formula	space group	method	result	measured
BaMg<sub>2</sub>Ge<sub>2</sub>O<sub>7</sub>	No. 63	r2SCAN meta-GGA	theoretical min. direct gap 4.26 eV	-
Li3NbO4	P21/m	HSE06 hybrid DFT	theoretical min. direct gap 4.99 eV	-
RbBiTe2	R-3m	HSE06 hybrid DFT	theoretical min. direct gap 1.80 eV	-
ZrGeTe<sub>4</sub>	No. 36	HSE06 hybrid DFT	theoretical min. direct gap 0.86 eV	-
Pt<sub>2</sub>As<sub>3</sub>P	No. 148	HSE06 hybrid DFT	theoretical min. direct gap 1.58 eV	-
RbKPtBi<sub>2</sub>	No. 63	HSE06 hybrid DFT	theoretical min. direct gap 0.68 eV	-
PdNb<sub>2</sub>O<sub>6</sub>	No. 71	HSE06 hybrid DFT	theoretical min. direct gap 1.71 eV	-
RbMnAs	No. 129	HSE06 hybrid DFT	theoretical min. direct gap 1.71 eV	-
Cs2Br5Cl	P21/m	HSE06 hybrid DFT	theoretical min. direct gap 3.45 eV	-
CaMgZr<sub>2</sub>N<sub>4</sub>	No. 166	HSE06 hybrid DFT	theoretical min. direct gap 2.58 eV	-
Tl4Sn3O8	P-3m1	HSE06 hybrid DFT	theoretical min. direct gap 3.31 eV; bandgap calculated with spin–orbit coupling (SOC) 2.97 eV	-
Na3LiTi2O6	P1	HSE06 hybrid DFT	theoretical min. direct gap 5.59 eV; crystal density 2.93 g/cc; decomposition energy (negative if stable) 21 meV/atom	-
NaBiTi2O6	R3	HSE06 hybrid DFT	theoretical min. direct gap 4.28 eV; bandgap calculated with spin–orbit coupling (SOC) 3.89 eV; crystal density 6.01 g/cc; decomposition energy (negative if stable) 16 meV/atom	Bi0.5Na0.5TiO3 (rhombohedral perovskite, R3c): band gap 3.07 eV (powder, UV-vis absorption), band gap 3.3 eV; Na0.5Bi0.5TiO3 (alloy, rhombohedral perovskite, R3c): density 6.01 g/cm³ (ceramic, X-ray density, powder XRD Rietveld)
LiBiSe<sub>2</sub>	No. 166	HSE06 hybrid DFT	theoretical min. direct gap 1.57 eV	-
KNa2Ag2Cl5	I4/mmm	r2SCAN meta-GGA	theoretical min. direct gap 3.38 eV	-
LiNbWO<sub>6</sub>	No. 146	HSE06 hybrid DFT	theoretical min. direct gap 4.50 eV	-